Computed values

TlSe-type TlInS2 (I4/mcm) / DD-r²SCANH with spin-orbit coupling / theoretical energy gap: 1.56 eV; vs expt.: TlInS2 (monoclinic layered, C2/c): band gap 2.23 eV (300 K, optical measurements)
La₆CoInSi (Immm), (011) surface / RPBE / RPBE-calculated hydrogen adsorption energy ΔE_H*: -0.93 eV
MnGaO₂(OH)·H₂O (Pc) / r²SCAN+U+rVV10 / ρ: 3.66 g/cm³ / formation energy with respect to competing phases: 74 meV atom⁻¹
NiBe₃Al₂ (P6₃/mmc) / DFT-PBEsol / mean atomic volume: 10.3 Å3/atom